{"formula": "CaY2GaO", "sg": "P4/mmm", "xc": "SevenNet-0 (machine-learned potential)", "average volume per atom [Å³/atom]": 21}
{"formula": "GdZnAsO", "sg": "P4/nmm", "xc": "r2SCAN", "average volume per atom [Å³/atom]": 18}
{"formula": "AlTe", "sg": "C2/m, no. 12", "xc": "r2SCAN+D3(BJ)", "average volume per atom [Å³/atom]": 31}
{"formula": "WNi3", "sg": "P6_3/mmc, no. 194", "xc": "r2SCAN", "average volume per atom [Å³/atom]": 12}
{"formula": "Mg4CuAu2Ge", "sg": "C2/m, no. 12", "xc": "PBEsol", "average volume per atom [Å³/atom]": 17}
{"formula": "CdTe", "sg": "C2, no. 5", "expt.": "CdTe (F-43m): volume 34.01 Å³/atom (diffraction)", "xc": "bond-order (force field)", "average volume per atom [Å³/atom]": 30}
{"formula": "Rb2TiBrCl5", "sg": "I4mm", "xc": "PBEsol", "average volume per atom [Å³/atom]": 28}
{"formula": "SrFe2O6", "sg": "P-31m, no. 162", "xc": "PBEsol", "remark": "not the ground state", "average volume per atom [Å³/atom]": 12}
{"formula": "CsBr2", "sg": "C2/m, no. 12", "xc": "r2SCAN", "average volume per atom [Å³/atom]": 47}
{"formula": "DyAgSn", "sg": "P6_3mc, no. 186", "xc": "PBEsol", "average volume per atom [Å³/atom]": 23}
{"formula": "Sr8Ir4Co3Pt", "sg": "R3m, no. 160", "xc": "PBEsol", "average volume per atom [Å³/atom]": 30}
{"formula": "Ba6Os2N6O", "sg": "R-3, no. 148", "xc": "PBEsol", "average volume per atom [Å³/atom]": 21}